First-principles data

Task: estimate the GGA-PBEsol result for GaIn2P2Sb (P3m1, No. 156).
Answer: computed energy gap 0.00 eV

Task: estimate the PBE0 result for tolbachite (copper(II) chloride) (C2/m, No. 12).
Answer: net magnetic moment μ 0.33 Bohr magnetons per atom

Task: estimate the GGA-PBE result for a (11-20)-oriented surface of ordered Si0.5Sn0.5 (P3m1, No. 156) (8.5 Å layer with hydrogen surface passivation).
Answer: surface energy referenced to the bulk and molecular H2 0.084 J/m2

Task: estimate the MACE-MPA-0 (machine-learned potential) result for a neutral Pt vacancy in B20 PtAl (P213) (32-atom cell, Al-rich).
Answer: E_f -0.08 eV

Q: What does GGA-PBEsol give for N at the O position (NO) in Y2CO (R-3m, No. 166) (1 out of 7)?
A: The a-axis length is 3.482 angstrom, the cell length c is 17.04 angstrom, the average distance from the impurity site to the 6 nearest atoms is 2.448 angstrom and the change in average atomic volume is 0.160 %.

Task: estimate the GGA-PBEsol result for a neutral Ge-on-S antisite in a sheet of Ge2SSe (36-atom cell) (remark: doubtful).
Answer: workfunction 4.48 eV

Q: What does GGA-PBE give for a (0001)-oriented surface of Li3Bi (lithium bismuthide) (P63/mmc, No. 194) (12.8-Å-thick slab)?
A: The conduction band minimum below the vacuum level is 2.27 eV.

Q: What does GGA-PBEsol give for Au at the Co position (AuCo) in NiCoHfSi2 (I-4m2, No. 119) (doped with 11.1% gold)?
A: The a-axis length is 3.708 angstrom, the cell length c is 9.678 angstrom, the average distance from the impurity site to the 4 nearest atoms is 2.395 angstrom and the change in average atomic volume is 1.586 %.

Q: What does GGA-PBEsol give for a (001)-oriented surface of FeKCl3 (Pnma, No. 62) (14.2-Å-thick slab)?
A: The average nearest-neighbour interatomic distance is 2.533 angstrom, the slab thickness d between the centres of the outermost atoms is 12.86 angstrom and the closest atom–atom distance is 2.316 angstrom.

Q: What does MACE-MPA-0 (machine-learned potential) give for Al4ZnNi (I422, No. 97)?
A: The B0 is 108 GPa.

Q: What does r²SCAN give for a (110)-oriented surface of Ru2NbTi (P4/mmm, No. 123) (6.5-Å-thick slab)?
A: The workfunction is 4.59 eV.

Q: What does GGA-PBEsol give for a (11-20)-oriented surface of Lu2PBi (R-3m, No. 166) (6.0-Å-thick slab)?
A: The average nearest-neighbour interatomic distance is 2.794 angstrom, the slab thickness d between the centres of the outermost atoms is 4.814 angstrom and the closest atom–atom distance is 2.678 angstrom.

Q: What does HSE06@PBE give for a (100)-oriented surface of ordered Si0.5Ge0.5O2 (Cmmm, No. 65) (6.1-Å-thick slab)?
A: The computed energy gap is 4.91 eV.

Task: estimate the GGA-PBE result for a (100)-oriented surface of Ni4Pt3 (C2/m, No. 12) (5.3-Å-thick slab).
Answer: net magnetic moment μ 0.60 Bohr magnetons per atom

Task: estimate the PET-MAD-S 1.6 (machine-learned potential) result for a (10-11)-oriented surface of corundum-type indium oxide (R-3c, No. 167) (4.6-Å-thick slab).
Answer: γ_surf 1.35 J/m2

Q: What does SevenNet-l3i5 (machine-learned potential) give for the neutral H interstitial (H_{i}) in PtRh (R-3m, No. 166) (supercell of 32 atoms, under platinum-rich conditions)?
A: The E_f is 0.39 eV.

Task: estimate the RPBE result for ordered W0.5Mo0.5O3 (Pc, No. 7) (remark: doubtful: it includes the strain energy of another functional's geometry).
Answer: formation energy per atom -1.95 eV per atom

Task: estimate the r²SCAN result for the (100) surface of Ru2GaP (P21) (9.5 Å film).
Answer: workfunction 4.63 eV

Task: estimate the DFT-LDA result for IrCoW6 (Pm-3, No. 200).
Answer: density of states N(E) averaged over approximately EF ± 0.4 eV 1.119 states/eV per atom, spin polarisation near the Fermi level -4.49 % and largest single-site spin moment (m_max) 0.643 μ_B

Q: What does r²SCAN give for a (001)-oriented surface of Ag2Mg (Immm, No. 71) (8.8-Å-thick slab)?
A: The workfunction is 4.13 eV.

Task: estimate the LAK result for P at the C position (PC) (site 2 of 3) in Ti4WC5 (R-3m, No. 166) (doped with 20% phosphorus).
Answer: density of states N(E) averaged over approximately EF ± 0.4 eV 0.337 states/eV per atom

Q: What does r²SCAN give for a (010)-oriented surface of ordered Ga0.4Al0.6P (Cm, No. 8) (7.7-Å-thick slab)?
A: The conduction band minimum below the vacuum level is 4.20 eV.

Q: What does PBE0@PBE give for an ultrathin sheet of Pb3SnO4 (I4mm, No. 107) (3 monolayers) (remark: doubtful)?
A: The conduction band minimum below the vacuum level is 1.60 eV.

Task: estimate the LDA (VWN) result for LaTe3 (Cmcm).
Answer: computed energy gap 0.00 eV
In experiments on LaTe3 (Cmcm), the band gap is 0 eV (a metal, no gap).

Task: estimate the GGA-PBEsol result for a (001)-oriented surface of CrF2 (chromium(II) fluoride) (P21/c, No. 14) (11.8-Å-thick slab).
Answer: workfunction 4.44 eV

Q: What does rev-vdW-DF2 give for the (11-20) surface of CaGe2 (P-3m1) (10.1 Å film)?
A: The computed energy gap is 0.00 eV.

Q: What does PBE+D3(BJ) give for Si2CGe (Cm, No. 8)?
A: The density of states N(E) averaged over approximately EF ± 0.4 eV is 0.125 states/eV per atom.

Task: estimate the GGA-PBEsol result for Ti3SrBa2O9 (P3m1, No. 156).
Answer: hole effective mass (harmonic mean over directions) 1.328 mₑ

Q: What does GGA-PBEsol give for a (0001)-oriented surface of Sn2W (P6222, No. 180) (12.5-Å-thick slab) (remark: doubtful: it includes the strain energy of another functional's geometry)?
A: The γ_surf is 1.11 J/m2.

Q: What does rev-vdW-DF2 give for an ultrathin sheet of ZrSSe (P-3m1, No. 164) (2 monolayers)?
A: The energy of cleavage is 0.33 J/m2.

Q: What does PET-MAD-S 1.6 (machine-learned potential) give for Ca6N2AsP (Pmn21, No. 31)?
A: The Hill-averaged shear modulus GH is 42.32 GPa, the VRH Young's modulus is 103.8 GPa, the highest Gamma-point phonon wavenumber of the calculated cell is 501.1 1/cm, the E_mix (ref. Ca3NAs and Ca3NP, both Pnma) is 2.676 meV per atom, the Poisson's ratio νH in the Hill approximation is 0.226 and the polycrystalline longitudinal elastic wave velocity vl is 6.366 km s⁻¹.

Q: What does r²SCAN give for ordered Mg2.5Zn0.5Al (Amm2, No. 38) (remark: doubtful)?
A: The E_mix (ref. Mg5Al3 and Mg5Zn3, both Amm2) is 11.90 meV per atom.